Calculated properties

uranium copper silicide (UCu2Si2) (No. 129) by DFT (PBEsol) => magnetic moment 0.44 μB/atom [measured: UCu2Si2 (I4/mmm): saturation moment per atom = 0.31 μB (single crystal, 4.2 K, magnetisation)]
Ti2ReIr2CoAl2 (No. 115) by LDA (VWN) => magnetic moment 0.00 μB/atom
intermetallic Co4Au5 (No. 139), spins alternating (001) planes by DFT (r2SCAN) => magnetic moment 0.00 μB/atom
Eu2Co3RuSi4 (C222), +1% uniaxial strain along [010] by DFT (r2SCAN) => magnetic moment 1.37 μB/atom